{"formula": "PdAuAgBi", "sg": "#166", "xc": "PBE", "V/N [A^3/atom]": 19.8}
{"formula": "AlGe₂TaO₆", "sg": "#225", "xc": "r2SCAN+rVV10", "electron effective mass [m_0]": 0.29}
{"formula": "Ni2MnGa", "sg": "Fm-3m", "xc": "PBEsol", "magnetic moment per atom [μB/atom]": 1.01, "measured": "saturation moment per atom 1 μB (bulk samples)"}
{"formula": "CsVF6", "sg": "P42/mcm", "xc": "PBE+U", "lattice parameter along the a axis [Å]": 5.574, "unit-cell parameter c [Å]": 10.60}
{"formula": "W₂GeSi₃", "sg": "#8", "case": "uniaxially strained by -1% along [001]", "xc": "PBEsol", "V/N [A^3/atom]": 13.7}
{"formula": "Hg3PAs", "sg": "P-6m2", "xc": "PBE+D3", "D(E) averaged from about 0.2 eV below to about 0.2 eV above EF [states/eV per atom]": 0.303}
{"formula": "27R-SiC", "sg": "R3m", "xc": "PBEsol", "V/N [A^3/atom]": 10.3, "measured": "volume 10.34 Å³/atom (27-layer polytype, diffraction)"}
{"formula": "Mg₃ZnSn₂O₈", "sg": "#166", "xc": "PW91", "theoretical energy gap [eV]": 1.38}